Simulation summary

- KAu₂PSe₄ (space group I222): r2SCAN (remark: without LO-TO splitting) highest-frequency Γ mode without LO–TO splitting 416 cm^-1
- B19 WIr (space group Pmma), (010) plane strained biaxially by -2.25%: vdW-DF2 (remark: without LO-TO splitting) highest-frequency Γ mode without LO–TO splitting 185 cm^-1
- Cd₄S₂SeTe (space group I-42m): r2SCAN (remark: without LO-TO splitting) highest-frequency Γ mode without LO–TO splitting 264 cm^-1
- NaLiSrSiO₄ (space group I-4), (001) plane strained biaxially by -2%: r2SCAN (remark: without LO-TO splitting) highest-frequency Γ mode without LO–TO splitting 889 cm^-1
- SnSi₃ (space group Fmm2): PET-OMAD-S (machine-learned potential) (remark: without LO-TO splitting) highest-frequency Γ mode without LO–TO splitting 459 cm^-1
- Ti5Te (space group Cmmm), at 8 GPa: PET-OMAD-S (machine-learned potential) (remark: without LO-TO splitting) highest-frequency Γ mode without LO–TO splitting 288 cm^-1
- Sc3Se2S2 (space group C2/m), +1% biaxial strain in the (001) plane: PBEsol (remark: without LO-TO splitting) highest-frequency Γ mode without LO–TO splitting 314 cm^-1
- Ba₃GeO (space group Imma): MACE-MPA-0 (machine-learned potential) (remark: without LO-TO splitting) highest-frequency Γ mode without LO–TO splitting 268 cm^-1
- molybdenum monophosphide (space group Cmcm): SevenNet-l3i5 (machine-learned potential) (remark: without LO-TO splitting) highest-frequency Γ mode without LO–TO splitting 367 cm^-1; vs experiment: MoP (P-6m2): highest zone-centre phonon 409 cm⁻¹ (single crystal, Raman at room temperature)
- KLiTe (space group P4/nmm): PBEsol (remark: without LO-TO splitting) highest-frequency Γ mode without LO–TO splitting 337 cm^-1
- Ta₂WSnS₈ (space group P3m1): rVV10 (remark: without LO-TO splitting) highest-frequency Γ mode without LO–TO splitting 390 cm^-1
- CaCuO₂ (space group P4/mmm), +1.5% [110] uniaxial strain: LDA (remark: without LO-TO splitting) highest-frequency Γ mode without LO–TO splitting 616 cm^-1; vs experiment: CaCuO2 (infinite-layer, P4/mmm): highest zone-centre phonon 573 cm⁻¹ (film, 300 K, infrared reflectivity)
- In₄BP₅ (space group R3m): PBEsol (remark: without LO-TO splitting) highest-frequency Γ mode without LO–TO splitting 709 cm^-1
- Cd5S4Se (space group R3m): r2SCAN (remark: without LO-TO splitting) highest-frequency Γ mode without LO–TO splitting 294 cm^-1
- SrMg₃SnN₄ (space group Cm), (001) plane strained biaxially by +1.5%: SevenNet-0 (machine-learned potential) (remark: without LO-TO splitting) highest-frequency Γ mode without LO–TO splitting 623 cm^-1
- RbAgS (space group P6₃/mmc): PET-OMAD-S (machine-learned potential) (remark: without LO-TO splitting) highest-frequency Γ mode without LO–TO splitting 207 cm^-1
- SrMoF₆ (space group P312): PBEsol+U (remark: without LO-TO splitting) highest-frequency Γ mode without LO–TO splitting 605 cm^-1
- FeNbF₆ (space group Fm-3m), (001) plane strained biaxially by -1%: PET-OMat-S (machine-learned potential) (remark: without LO-TO splitting) highest-frequency Γ mode without LO–TO splitting 639 cm^-1
- CoCuPd₈ (space group Cmmm), 9 GPa: PBEsol (remark: without LO-TO splitting) highest-frequency Γ mode without LO–TO splitting 261 cm^-1
- Sn2Si2CGe3 (space group Amm2), at 2 GPa: PBEsol (remark: without LO-TO splitting) highest-frequency Γ mode without LO–TO splitting 519 cm^-1
- K₄H₂ClBr (space group P2/m), 8 GPa: PBEsol (remark: without LO-TO splitting) highest-frequency Γ mode without LO–TO splitting 889 cm^-1
- Zn₂TiGeO₆ (space group R3): PBE0+SOC (remark: without LO-TO splitting) highest-frequency Γ mode without LO–TO splitting 789 cm^-1
- lead(IV) fluoride (space group I4/mmm), (001) plane strained biaxially by +1.5%: rev-vdW-DF2 (remark: without LO-TO splitting) highest-frequency Γ mode without LO–TO splitting 570 cm^-1
- Zr₂VC₃ (space group I4/mmm): PET-OMat-S (machine-learned potential) (remark: without LO-TO splitting) highest-frequency Γ mode without LO–TO splitting 734 cm^-1
- NaCrTiS₄ (space group Cm), 10 GPa: r2SCAN (remark: without LO-TO splitting) highest-frequency Γ mode without LO–TO splitting 436 cm^-1
- AlGeO3 (space group P-31m): PET-MAD-S 1.6 (machine-learned potential) (remark: without LO-TO splitting) highest-frequency Γ mode without LO–TO splitting 791 cm^-1
- K₄Na₂PAs (space group P-6m2), at the lattice parameters of K₄Na₂PSb: PET-OMat-S (machine-learned potential) (remark: without LO-TO splitting) highest-frequency Γ mode without LO–TO splitting 144 cm^-1
- BaAuZn₂ (space group R-3m), at the lattice parameters of BaPdZn₂: MACE-MPA-0 (machine-learned potential) (remark: without LO-TO splitting) highest-frequency Γ mode without LO–TO splitting 159 cm^-1
- CaLuNO (space group Pmma): PBEsol (remark: without LO-TO splitting) highest-frequency Γ mode without LO–TO splitting 549 cm^-1
- ZnCd₃O₄ (space group Pmmm): PBEsol (remark: without LO-TO splitting) highest-frequency Γ mode without LO–TO splitting 464 cm^-1
- MnFe₂Si (space group Fm-3m), +1.5% [001] uniaxial strain: PET-OMat-S (machine-learned potential) (remark: without LO-TO splitting) highest-frequency Γ mode without LO–TO splitting 338 cm^-1
- Ba2Rh2Zn (space group R-3m): PBEsol (remark: without LO-TO splitting) highest-frequency Γ mode without LO–TO splitting 216 cm^-1